Computed values

When ordered Mg₂Si₀.₅Ge₀.₅O₄ [F4̄3m] is calculated with SevenNet-0+D3(BJ) (machine-learned potential), the volume is 10 Å3/atom.

When LaRuFeSi2 [I-4m2] is calculated with r2SCAN meta-GGA, the volume is 17 Å3/atom.

When LaCuIn3 [Fmm2] is calculated with BEEF-vdW, the volume is 25 Å3/atom.

We ran r2SCAN meta-GGA on Mg₂La₈In [C2/m] and found that its volume is 34 Å3/atom.

When CrMnFeNi5 [Immm] is calculated with MEAM (force field), the volume is 11 Å3/atom.

We ran r2SCAN meta-GGA on Ba2PdSn6 [P-3m1] and found that its volume is 29 Å3/atom.

When Rh₆CoPt₂ [C2/m] is calculated with DFT (PBEsol), the volume is 14 Å3/atom.

We ran HSE06 hybrid DFT on FeSi₄P₄ [P1] and found that its volume is 16 Å3/atom.

We ran r2SCAN+rVV10 on BaLaCo₂O₅ [P4/mmm] and found that its volume is 13 Å3/atom.

When ordered Rb₀.₅K₀.₅GeH₃ [Pm] is calculated with PET-OMat-S+D3(BJ) (machine-learned potential), the volume is 17 Å3/atom.

We ran DFT (PBEsol) on RuIr₅ [Cmmm] and found that its volume is 14 Å3/atom.

We ran r2SCAN meta-GGA on SrO₃ [Aea2] and found that its volume is 14 Å3/atom.

We ran DFT (PBEsol) on Zr₂IrZn [P2₁/m] and found that its volume is 18 Å3/atom.

We ran r2SCAN meta-GGA on Pb₃SSe₂ [P3̄m1] and found that its volume is 29 Å3/atom.

We ran MACE-MPA-0 (machine-learned potential) on ordered ZrNi₂In₀.₅Ga₀.₅ [P3̄m1] and found that its volume is 16 Å3/atom.

When YPtPdIn [F4̄3m] is calculated with DFT (PBEsol), the volume is 19 Å3/atom.

Experimentally, AgInTe2 (I-42d) has a volume of 33.02 Å³/atom (diffraction). When AgInTe2 [Pna21] is calculated with MACE-MPA-0 (machine-learned potential), the volume is 35 Å3/atom.

When ordered In₀.₇₅Al₀.₂₅P₀.₂₅As₀.₇₅ [Pmm2] is calculated with r2SCAN meta-GGA, the volume is 26 Å3/atom.

We ran MACE-MPA-0 (machine-learned potential) on Cr4Fe [C2/m] and found that its volume is 12 Å3/atom.

We ran MACE-MPA-0+D3(BJ) (machine-learned potential) on Al₅NP₄ [I4̄] and found that its volume is 18 Å3/atom.

When In₃Ga₃SSe₅ [Cm] is calculated with rVV10, the volume is 28 Å3/atom.

We ran r2SCAN meta-GGA on ordered In₀.₂Ga₀.₄Al₀.₄P [Cm] and found that its volume is 21 Å3/atom.

We ran r2SCAN meta-GGA on Co₂Al [I4/mcm] and found that its volume is 12 Å3/atom.

When ZrMo2Ga4 [I4/mmm] is calculated with r2SCAN-L, the volume is 16 Å3/atom.